DFT results

## Mn3Co2O8 (space group #31)
r2SCAN results
volume: 9.9 Å³/atom
experiment: volume = 10.16 Å³/atom (diffraction)

## K3As7 (space group #160)
r²SCAN+rVV10 results
volume: 33.6 Å³/atom

## ZrMgN2 (space group #141)
PBE results
volume: 11.6 Å³/atom

## SnHf2N4 (space group #227)
r²SCAN+rVV10 results
volume: 13.2 Å³/atom